Computed values

Sc2Fe3Cu (P63/mmc) by DFT (r2SCAN) -> atomic volume 14.7 Å^3/atom
Mn4O7 (P-1) by r2SCAN+U -> atomic volume 10.0 Å^3/atom
Br7GaRb4 (C2) by r2SCAN+rVV10 -> atomic volume 36.7 Å^3/atom
La2Te3Y (Immm) by r2SCAN+rVV10 -> atomic volume 32.1 Å^3/atom
Cu5MgPd6 (Cmmm) by DFT (r2SCAN) -> atomic volume 13.5 Å^3/atom
C3NbZr2 (Pnma) by DFT (r2SCAN) -> atomic volume 12.4 Å^3/atom
DyCd2SbO6 (R3) by DFT (r2SCAN) -> atomic volume 13.2 Å^3/atom
Bi2Pt3Sb (Cmcm) by DFT (r2SCAN) -> atomic volume 22.3 Å^3/atom
NbTaTi14 (Amm2) by DFT (r2SCAN) -> atomic volume 17.5 Å^3/atom
Ru6Sc5W (Cmmm) by DFT (r2SCAN) -> atomic volume 16.0 Å^3/atom
Cu2Hf2Pd3 (C2/m) by DFT (r2SCAN) -> atomic volume 15.5 Å^3/atom
La2IrAuZn4 (Amm2) by DFT (r2SCAN) -> atomic volume 20.1 Å^3/atom
Ni2Pt5V (Pbam) by DFT (r2SCAN) -> atomic volume 13.9 Å^3/atom
Cl3H12N5OOs (I4mm) by r2SCAN+rVV10 -> atomic volume 10.2 Å^3/atom; vs measured: volume = 10.47 Å³/atom (diffraction)
Pd2S4U (I41/a) by DFT (r2SCAN) -> atomic volume 19.6 Å^3/atom
Bi3Pd8Te (Cm) by DFT (r2SCAN) -> atomic volume 20.2 Å^3/atom
AuSr4Zn3 (Pmm2) by DFT (r2SCAN) -> atomic volume 30.9 Å^3/atom
As5Co5V4 (I-4) by DFT (r2SCAN) -> atomic volume 14.3 Å^3/atom
Pd3ScSn (Cmcm) by DFT (r2SCAN) -> atomic volume 16.9 Å^3/atom
Au3Mg5Zn (P63/mcm) by DFT (r2SCAN) -> atomic volume 18.0 Å^3/atom
La3Pt4Zn2 (C2/m) by DFT (r2SCAN) -> atomic volume 22.1 Å^3/atom
HgO2PbTl2 (P21/m) by r2SCAN+rVV10 -> atomic volume 23.8 Å^3/atom
Pd2SnTe (P-6m2) by DFT (r2SCAN) -> atomic volume 20.9 Å^3/atom
LaMg3Ag2 (C2/m) by DFT (r2SCAN) -> atomic volume 23.8 Å^3/atom